Formula & Symmetry & Case & measured & Method & Remark & Calculated band gap [eV] \\
\hline
tetragonal Fr2NaScBr2Cl4 & No. 139 & - & - & PBE0 & - & 5.8 \\
monoclinic Ga2AlB3N2P4 & No. 8 & ε_biax = +1.5% in the (001) plane, all other strains zero & - & GGA-PBEsol & doubtful: the gap is so narrow that the bands may be crossed or inverted & 0.1 \\
CdCN2 & I-4m2 & - & - & M06-SX & - & 3.5 \\
cubic In (indium) & No. 223 & - & In (I4/mmm): band gap = 0 eV (a metal, no gap) & HSE & - & 0.0 \\